DFT results

* CsCl-type AgLi (space group Pm-3m): PBEsol+D3(BJ) volume per atom 13.9 Å3/atom; vs measured: volume = 15.90 Å³/atom (diffraction)
* Ge3Si2C (space group Imm2, no. 44), +3% strain applied along the [001] axis: SevenNet-0 (machine-learned potential) (remark: doubtful: it relaxed to a cell whose proportions differ from the given one's by over 8%) volume per atom 17.8 Å3/atom